Calculated properties

r2SCAN run on ordered SrCaSi0.5Ge0.5 (Imma), ε_biax = +3% in the (001) plane finished: volume = 33 Å³/atom
PET-OMAD-S (machine-learned potential) run on SrKCO3F (P-6m2), ε_biax = -1% in the (0001) plane finished: volume = 16 Å³/atom; vs experiment: unstrained SrKCO3F (P-6m2): volume 16.07 Å³/atom (293 K, diffraction)
SevenNet-0 (machine-learned potential) run on GaHf4S8 (F-43m) finished: volume = 22 Å³/atom
PET-OMAD-S (machine-learned potential) run on delafossite AgLuO2 (R-3m) finished: volume = 15 Å³/atom
r2SCAN run on CdLi4As2 (R-3m) finished: volume = 17 Å³/atom
PBEsol run on HgAg2SiS3Te (Cm), ε_biax = +2% in the (010) plane finished: volume = 24 Å³/atom
rVV10 run on C10H12As2O8S2 (P-1) finished: volume = 11 Å³/atom
HISS run on AgCo4Ir (P3m1) finished: volume = 14 Å³/atom
PET-OMat-S (machine-learned potential) run on AlPdTcTi (F-43m) finished: volume = 15 Å³/atom
r²SCAN+D3(BJ) run on C6H16Al2Cl4N2 (P-1), -1% uniaxial strain along [010] finished: volume = 11 Å³/atom
PET-MAD-S 1.6 (machine-learned potential) run on Al5CoRu5Nb (I-4m2) finished: volume = 13 Å³/atom
SG4 run on Ta2Cd2O7 (C2/m) finished: volume = 16 Å³/atom; vs experiment: Ta2Cd2O7 (Fd-3m): volume 12.71 Å³/atom (diffraction)